Simulation summary

(110) Ru₂PtCuAl₂ surface (P4/mmm, tetragonal), 4.3 Å slab by PBEsol -> γ_surf 1.98 J m⁻²
L12 VRh₃, Ta(V), 1/8 substitution by optB88-vdW -> density of states within about 0.4 eV of the Fermi energy 0.746 states/eV per atom
RuPtNi₂Al₄ (P4mm, tetragonal) by optB86b-vdW (remark: doubtful: it includes the strain energy of another functional's geometry) -> E_f -0.74 eV atom⁻¹
Mo2C (P-31m), N substituting for C (site 1 of 2), 1 in 9 by PBEsol -> density of states within about 0.4 eV of the Fermi energy 0.663 states/eV per atom
Nb₂NiGe₂ (C2/m, monoclinic) by PBEsol -> lowest optical-branch frequency at the BZ center (negative for an imaginary mode) 101.6 cm^-1
Mn2FeGe (F-43m) by PBEsol (remark: doubtful) -> bulk modulus K 225 GPa
(110) LaCu₂ surface (I4₁/amd, tetragonal), 12.7 Å slab by HSE06 -> density of states within about 0.2 eV of the Fermi energy 0.561 states/eV per atom
Nb₅V₃Pd (Imm2, orthorhombic) by MACE-MPA-0 (machine-learned potential) -> bulk modulus K 178 GPa
GdGa₃O₆ (C2/m, monoclinic) by r2SCAN -> max. atomic spin moment ms 6.749 Bohr magnetons
zincblende CdSe (F4̄3m, cubic) by PBEsol -> volume per atom 28.2 Å3/atom; vs experimental value: CdSe (P63mc): volume 28.05 Å³/atom (diffraction)
(110) TiNbSi₄ surface (C2/m, monoclinic), 10.2 Å slab by PBEsol -> work function φ 3.66 eV
Sr₂FeNiO₆ (Fm3̄m, cubic), neutral V(Ni), supercell of 40 atoms by LDA -> density of states within about 0.4 eV of the Fermi energy 0.754 states/eV per atom, total spin magnetic moment of the cell 17.02 Bohr magnetons, max. atomic spin moment ms 2.475 Bohr magnetons
FeNiGe (P63/mmc) by optB88-vdW (remark: not the ground state) -> magnetization M 0.78 μB/atom
Mg₃Pb₁₂Te₂S₁₀Se₃ (Cm, monoclinic), dopants on nearby sites by r²SCAN+SOC (remark: doubtful: it includes the strain energy of another functional's geometry) -> pair binding energy (negative = bound) -0.011 eV
AlPSe₃ (R3, rhombohedral), two-dimensional crystal, 1-layer-thick film by rVV10 (remark: doubtful) -> E_vac − E_CBM 4.32 eV
GaSBr (Pmn2₁, orthorhombic), Al(Ga), 1/8 substitution by HSE06+D3 -> cell parameter a 3.707 Å, b-axis lattice constant 8.170 Å, length of lattice vector c 5.299 Å, mean distance between the dopant and its 4 nearest neighbours 2.277 Å, relative change in volume per atom 0.369 %
Tl₂Se₅, thin (010)-oriented layer, about 12 Å thick, with sulfur in place of the outermost selenium by PBEsol -> calculated E_gap 0.19 eV
BaFeP (P4/nmm, tetragonal), neutral V(P), supercell of 24 atoms by LDA -> density of states within about 0.4 eV of the Fermi energy 0.874 states/eV per atom, spin polarization ratio near the Fermi energy -19.53 %, total spin magnetic moment of the cell 4.55 Bohr magnetons, max. atomic spin moment ms 1.389 Bohr magnetons
ZnN2H4Te (P21), neutral H vacancy (site 3 of 4), 32-atom cell by r2SCAN (remark: doubtful: differences from other cells or methods may come from unequal k-meshes, smearings or other settings) -> max. atomic spin moment ms 0.266 Bohr magnetons
RhIn₂, thin (101̄0)-oriented layer, about 13 Å thick, with magnesium in place of the outermost indium by PBEsol -> average nearest-neighbor distance 2.669 Å, vertical height h between the lowest and highest atoms 10.88 Å, minimum distance d_min from a substitution site to any atom in the rest of the slab 2.603 Å
Mg₂TiRh₄In (P4/mmm, tetragonal), neutral V(Rh), supercell of 32 atoms by HSE06 -> density of states within about 0.4 eV of the Fermi energy 0.215 states/eV per atom
(112̄0) GaPbIO₆ surface (P312, trigonal), 5.2 Å slab by PBEsol -> γ_surf 0.83 J m⁻²
Sc₃Se₂S₂ (C2/m, monoclinic) by PET-OMAD-S (machine-learned potential) -> E_f -1.90 eV atom⁻¹
Cd3HgMg4S2Se6 (Cm) by r2SCAN -> E_f -1.06 eV atom⁻¹